Computed values

Calculations on PtNiS2 (#47) ((001) plane strained biaxially by -1.5%) with PBEsol yield a computed energy band gap of 0.00 eV.
With PBEsol, we obtain for TaMn6Al3As3 (#187) ((0001) plane strained biaxially by -3.6%) a V/N of 12.7 Å³ per atom.
With PBE, we obtain for Nb3TiO8 (#12) ((001) plane strained biaxially by -4.5%) a length of lattice vector a of 9.277 angstrom, a length of lattice vector b of 5.686 angstrom, a c of 5.102 angstrom, a density ρ of 5.609 g/cm3, an average nearest-neighbour interatomic distance of 2.007 angstrom and a smallest first-neighbour distance of titanium of 1.998 angstrom.
Calculations on Hf2TiSiO8 (I-4m2) (-2.4% uniaxial strain along [110]) with PBEsol yield a length of lattice vector a of 6.618 angstrom, a c of 6.163 angstrom, a density ρ of 6.906 g/cm3, an average nearest-neighbour interatomic distance of 1.774 angstrom, a distance from hafnium to the furthest atom in its first coordination sphere of 2.334 angstrom and an average strain perpendicular to the loading direction of 0.898 %.
With LDA (VWN), we obtain for C15 LuFe2 (#227) (ferromagnetic (001) sheets with alternating magnetization) a magnetic moment of 0.00 Bohr magnetons per atom. Measurements on LuFe2 (C15, Fd-3m) find a saturation moment per atom of 0.99 μB.
Calculations on CdNi2F8 (#97) with r2SCAN yield a maximum local spin moment of 1.000 Bohr magnetons.
Calculations on a sheet of MoReS2Se2 (+1.6% biaxial strain in its plane) with PBE yield an average nearest-neighbour interatomic distance of 2.440 angstrom, a height difference Δz between the highest and lowest atoms of 3.413 angstrom, a smallest first-neighbour distance of molybdenum of 2.406 angstrom and a distance from molybdenum to the furthest atom in its first coordination sphere of 2.606 angstrom.
With optB88-vdW, we obtain for hexagonal nickel monotelluride a V/N of 18.8 Å³ per atom. Experimentally, it has a volume of 18.15 Å³/atom (diffraction).
With r2SCAN, we obtain for KScZr2O6 (#25) (at 12 gigapascals) an electron band mass of 0.84 m₀.
With PET-OMat-S (machine-learned potential), we obtain for Ta5Ge3 (#193) a V/N of 16.9 Å³ per atom.
Calculations on PtCoSi2 (#26) (ε = +2.4% along [100], all other strain components zero) with LDA yield a DOS within ~0.2 eV of EF of 0.211 states/eV per atom, an energy relative to the unstrained structure of 5.762 meV per atom and a uniaxial stress (+ tensile, − compressive) of 6.131 GPa.
With PBEsol, we obtain for YPb3 (#221) an enthalpy of formation of -0.37 eV/atom. As measured, it has a formation enthalpy of -112.1 kJ/mol, or -0.2905 eV/atom (direct isoperibol calorimetry).